DFT results

Calculations on Mg₃AsP (#164) (2:2 superlattice) with DFT-PBEsol yield a hole effective mass (harmonic mean over directions) of 0.233 m_e, a polycrystalline shear modulus in the Voigt-Reuss-Hill approximation of 27.65 GPa, a VRH-averaged elastic modulus E of 71.97 GPa, a single-crystal elastic constant C11 of 108.6 GPa, a single-crystal elastic constant C12 of 52.72 GPa and a single-crystal elastic constant C13 of 31.73 GPa.

Calculations on Ge₄S₂TeSe (#6) (1:1 superlattice) with DFT (LDA) yield a conduction-band effective mass of 0.28 m_e.

With DFT (r2SCAN), we obtain for CoPdBiAs (Pmm2) a density of states N(E) averaged over approximately EF ± 0.4 eV of 0.675 states/eV per atom.

With DFT-PBEsol, we obtain for CoNiCu (P3m1) a ΔHf of 0.06 eV per atom.

Calculations on In₃AsSb₂ (#156) with WC yield an atomic volume of 33.0 Å³/atom.

With DFT (r2SCAN), we obtain for HfZrCN (P3m1) a density of states N(E) averaged over approximately EF ± 0.4 eV of 0.288 states/eV per atom.

Calculations on a 2D slab of Bi₂Se₂Te (bilayer, parallel stacking, Se over Se) with r2SCAN+D3(BJ) yield an E_vac − E_VBM of 5.98 eV.

With PBEsol+D3(BJ), we obtain for a 2D slab of GaInSe₂ (bilayer, one layer rotated by 180°, Se directly above Se) a computed minimum direct energy gap of 1.222 eV.

With PBEsol+U, we obtain for α-MgSO₄ a computed energy gap of 5.37 eV.

Calculations on PdIr (#123) (1:1 superlattice) with vdW-DF yield a density of states N(E) averaged over approximately EF ± 0.4 eV of 1.472 states/eV per atom, an intraband plasma frequency ωp (isotropic average) of 7.129 eV, a basal-plane Drude plasma energy ħω_p of 7.263 eV, a c-axis unscreened plasma energy of 6.853 eV, a ⟨ρλ⟩ (orientational average) of 5.228 10⁻¹⁶ Ω m² and a resistivity–mean free path product in the basal plane of 5.257 10⁻¹⁶ Ω m².

Calculations on a sheet of MoSSe (two layers, parallel, S over Se) with PBE+D3(BJ) (remark: doubtful) yield an E_vac − E_VBM of 4.58 eV.

Experiment gives ZnCO3 (R-3c) a volume of 9.39 Å³/atom (diffraction). With DFT-PBEsol, we obtain for calcite-type ZnCO₃ an atomic volume of 9.3 Å³/atom.

Calculations on SrH₂ (#225) with DFT-PBE yield a computed energy gap of 0.83 eV.

Calculations on Au₂RbCsTe₂ (#25) (1:1 superlattice) with DFT (r2SCAN) (remark: doubtful: it includes the strain energy of another functional's geometry) yield a ΔHf of -0.81 eV per atom.

Calculations on a 2D slab of SnO₂ (bilayer, one layer rotated by 180°, O directly above O) with PBE+D3(BJ) yield an E_vac − E_VBM of 8.25 eV.

Calculations on a 2D slab of MoTe₂ (bilayer, parallel stacking, Te over Te) with HSE06@PBE yield a computed energy gap of 1.49 eV.